| Compound | Space group | System | Functional | Remark | Highest phonon wavenumber at q = 0 (without LO–TO splitting) [cm⁻¹] | experimental value |
|---|---|---|---|---|---|---|
| BaAu2SiSe2Te2 | No. 5 | cell parameters taken from BaAg2SiSe2Te2 | r2SCAN | without LO-TO splitting | 391 | - |
| CuAlTe2 | R3m | +4.5% uniaxial strain along [1-100], other dimensions held | r2SCAN | without LO-TO splitting | 356 | - |
| ZrCo2P2 | No. 139 | - | PBEsol | without LO-TO splitting | 486 | - |
| LaSnSbSe6 | No. 149 | - | r2SCAN | without LO-TO splitting | 209 | - |
| MgAs2 | No. 98 | - | r2SCAN | without LO-TO splitting | 288 | - |
| ZrSeS | No. 10 | - | r2SCAN+D3(BJ) | without LO-TO splitting | 319 | - |
| ScHfIrCu | No. 216 | - | HSE06 | without LO-TO splitting | 242 | - |
| S | Cmme | at 8 GPa | LDA | without LO-TO splitting | 739 | S (Fddd) at ambient pressure: highest zone-centre phonon 477 cm⁻¹ (the highest of the modes with A_g symmetry, below 20 K, by vibrational spectroscopy) |